{"formula": "SrB6", "sg": "Pm-3m", "xc": "DFT-r2SCAN", "formation energy from the elements [eV atom⁻¹]": -0.53, "expt.": "formation enthalpy -50.4 kcal/mol (298 K)"}
{"formula": "zinc-blende GaAs", "sg": "F-43m", "case": "on the r2SCAN structure", "xc": "r2SCAN0", "calculated energy band gap [eV]": 2.20, "expt.": "band gap 1.4 eV (zincblende)"}
{"formula": "fayalite (Fe2SiO4)", "xc": "DFT (LDA)", "remark": "in its own antiferromagnetic order", "net magnetization [μB/atom]": 0.00}
{"formula": "6H-B phase of Ba3NiSb2O9", "xc": "r2SCANh", "spin moment at the Ni site [Bohr magnetons]": 1.68}
{"formula": "LaSbS2Br2", "sg": "P21/c", "xc": "DFT-PBE", "formation energy from the elements [eV atom⁻¹]": -1.32}
{"formula": "LiSrAl3N4 (lithium strontium aluminum nitride)", "sg": "P-1", "xc": "RPBE", "formation energy from the elements [eV atom⁻¹]": -0.99}
{"formula": "hexagonal Sc3In", "xc": "rVV10", "a-axis length [Å]": 6.416, "lattice constant c [Å]": 5.211, "expt.": "a = 6.421, c = 5.183 Å (D0_19)"}
{"formula": "hexagonal Na3Sb", "sg": "P6_3/mmc", "xc": "RPBE", "a-axis length [Å]": 5.455, "lattice constant c [Å]": 9.707, "expt.": "a = 5.355, c = 9.496 Å (Na3As type)"}
{"formula": "ZnWO4 (zinc tungsten oxide)", "sg": "P2/c", "xc": "r2SCAN+rVV10", "C33 [GPa]": 308, "C44 [GPa]": 71.3, "C66 [GPa]": 32.4}
{"formula": "monoclinic Al2Mo3O12", "xc": "B3LYP", "volume [Å^3/atom]": 15.7}
{"formula": "MnPd intermetallic", "sg": "Pm-3m", "xc": "AM05", "volume [Å^3/atom]": 13.8, "expt.": "volume 15.63 Å³/atom (diffraction)"}
{"formula": "cubic NiO", "xc": "vdW-DF2", "bulk modulus B_0 [GPa]": 165, "expt.": "bulk modulus 195 GPa (bunsenite, adiabatic, compression data refitted with Birch-Murnaghan equation)"}